Simulation summary

According to vdW-DF, Sc2TeS in R3m (remark: doubtful: the average over energy may be far from the value at the Fermi level itself, and can even change the other way) has a DOS within ~0.2 eV of EF of 0.295 states/eV per atom. In the lab, MnNi3 (Pm-3m) shows a volume of 11.60 Å³/atom (diffraction). According to optB88-vdW, Cu3Au-type MnNi3 has a volume of 11.2 Å³ per atom. According to r²SCAN, Mg3BN3 in P4/mmm (-2% biaxial strain in the (001) plane) (remark: without LO-TO splitting) has a highest-frequency Γ mode without LO–TO splitting of 1792 cm⁻¹. At the PBEsol level, La3LuS4 in Cmmm, orthorhombic shows a volume of 23.0 Å³ per atom.